Computed values

At the DFT-PBEsol level, hexagonal Y2InGaO6 (P-6m2) (at a pressure of 4 GPa) shows a theoretical band gap of 2.46 eV.

At the HSE06@PBE level, trigonal CdZnSSe (P3m1) (biaxially strained by -2% in the (0001) plane) shows a theoretical band gap of 1.25 eV. Experimentally, Cd0.5Zn0.5S0.5Se0.5 (wurtzite, P63mc) has a band gap of 2.43 eV (film, 300 K, optical transmission).

According to DFT-PBE, a sheet of SnSSe has a theoretical band gap of 0.97 eV.

At the SCAN level, rhombohedral LaIr3 (R-3m) shows a theoretical band gap of 0.00 eV. As measured, LaIr3 (R-3m) has a band gap of 0 eV (a metal, no gap).